Calculations on ZrW2Mo2C5 (P3m1) with DFT-PBEsol (remark: without LO-TO splitting) yield an ω_max(Γ) of 723 cm^-1.
With PET-OMat-S (machine-learned potential), we obtain for SnZnZr6 (No. 200) (remark: without LO-TO splitting) an ω_max(Γ) of 234 cm^-1.
With DFT-PBEsol, we obtain for AlGa2In2Sb5 (No. 160) (remark: without LO-TO splitting) an ω_max(Γ) of 311 cm^-1.
Calculations on Ni7Ge (Fm-3m) (+3.6% biaxial strain in the (001) plane, other dimensions held) with DFT-PBEsol (remark: without LO-TO splitting) yield an ω_max(Γ) of 267 cm^-1.
Calculations on Cu2SrTe2 (No. 164) with DFT-PBEsol (remark: without LO-TO splitting) yield an ω_max(Γ) of 159 cm^-1.
With HSE12s, we obtain for PdCr2 (No. 129) (at 2 GPa) (remark: without LO-TO splitting) an ω_max(Γ) of 433 cm^-1.
Experiment gives CO2 (alpha-CO2 (cubic), Pa-3) a highest zone-centre phonon of 2344 cm⁻¹ (film, 65 K, infrared transmission spectroscopy). Calculations on CO2 (carbon dioxide) (No. 166) with MACE-MPA-0+D3(BJ) (machine-learned potential) (remark: without LO-TO splitting) yield an ω_max(Γ) of 2330 cm^-1.
Calculations on GaRhV6 (No. 200) with DFT-PBEsol (remark: without LO-TO splitting) yield an ω_max(Γ) of 284 cm^-1.
Calculations on SrPt4O8 (R-3m) with DFT-r2SCAN (remark: without LO-TO splitting) yield an ω_max(Γ) of 543 cm^-1.
Calculations on Ni2YGeAs (No. 107) with DFT-HSE06 (remark: without LO-TO splitting) yield an ω_max(Γ) of 263 cm^-1.
With PET-OMat-S (machine-learned potential), we obtain for MoCo8 (I4/mmm) (remark: without LO-TO splitting) an ω_max(Γ) of 259 cm^-1.
Calculations on hexagonal potassium antimonide with DFT-PBEsol (remark: without LO-TO splitting) yield an ω_max(Γ) of 132 cm^-1.
Experimentally, Ga3P2Sb (alloy, F-43m) has a highest zone-centre phonon of 335 cm⁻¹ (film, Raman scattering). With DFT-r2SCAN, we obtain for Ga3P2Sb (I-4m2) (remark: without LO-TO splitting) an ω_max(Γ) of 353 cm^-1.
With EAM (force field), we obtain for PdPt2Co (No. 123) (remark: without LO-TO splitting) an ω_max(Γ) of 242 cm^-1.
Calculations on KClF2 (C2/m) with DFT-PBEsol (remark: without LO-TO splitting) yield an ω_max(Γ) of 462 cm^-1.
Calculations on SnAgSb (No. 216) with HISS+SOC (remark: without LO-TO splitting) yield an ω_max(Γ) of 108 cm^-1.
Calculations on CsHF (No. 12) with DFT-PBEsol (remark: without LO-TO splitting) yield an ω_max(Γ) of 4004 cm^-1.
Calculations on MgCsSbBr6 (No. 149) (at 6 GPa) with HISS (remark: without LO-TO splitting) yield an ω_max(Γ) of 296 cm^-1.
Calculations on HgCd2SeTe2 (No. 8) (+3.38% shear strain between [001] and [010]) with PET-OMat-S (machine-learned potential) (remark: without LO-TO splitting) yield an ω_max(Γ) of 162 cm^-1.
With r2SCAN+D3(BJ), we obtain for Nb3TaS8 (No. 160) (remark: without LO-TO splitting) an ω_max(Γ) of 403 cm^-1.
With DFT (LDA), we obtain for SnZr2 (No. 140) (remark: without LO-TO splitting) an ω_max(Γ) of 258 cm^-1.
Calculations on ZnCdGa4O8 (C2/m) (+1.2% shear strain between [001] and [010]) with DFT-r2SCAN (remark: without LO-TO splitting) yield an ω_max(Γ) of 701 cm^-1.
Calculations on InAgMg2Se4 (No. 121) (+1.5% biaxial strain in the (100) plane) with DFT-r2SCAN (remark: without LO-TO splitting) yield an ω_max(Γ) of 277 cm^-1.
With DFT-PBEsol, we obtain for Ag2LaMg (No. 166) (remark: without LO-TO splitting) an ω_max(Γ) of 233 cm^-1.